Computed values

At the HSE06 hybrid DFT level, InGaSeS [P-3m1, no. 164] shows a theoretical electronic band gap of 1.7 eV. At the r2SCAN meta-GGA level, TiVO3 [R3c] shows a theoretical electronic band gap of 0.5 eV. At the HSE06 hybrid DFT level, Rb3PbNb4(PO4)8 [Cm] shows a theoretical electronic band gap of 1.1 eV. According to an optimally tuned hybrid with spin-orbit coupling, K3ReN3 [P2_1/c, no. 14] has a theoretical electronic band gap of 3.5 eV. At the HSE06 hybrid DFT level, orthorhombic ZnGeN2 [Pna2_1, no. 33] shows a theoretical electronic band gap of 3.2 eV. Experiment gives it a band gap of 3.2 eV (powder, diffuse reflectance at room temperature). At the DD-RSH-CAM with spin-orbit coupling level, Cs3GeSe3 [C2/c, no. 15] shows a theoretical electronic band gap of 3.4 eV. At the HSE06 hybrid DFT level, NaPt3O6 [Cmmm] shows a theoretical electronic band gap of 0.0 eV. According to HSE06 hybrid DFT, Na3CuCl4 [Pmn2_1, no. 31] has a theoretical electronic band gap of 3.7 eV. At the HSE06 hybrid DFT level, Ag2HgSe2 [C2/m, no. 12] shows a theoretical electronic band gap of 1.2 eV. According to DD-RSH-CAM with spin-orbit coupling, CdZnGe2As4 [I-4] has a theoretical electronic band gap of 0.7 eV. According to HSE06 with spin-orbit coupling, Cu2CdGeTe3Se [Cm, no. 8] has a theoretical electronic band gap of 0.5 eV. According to HSE06 hybrid DFT, SmBi3O6 [P21/c] (remark: 4f levels left out) has a theoretical electronic band gap of 3.4 eV.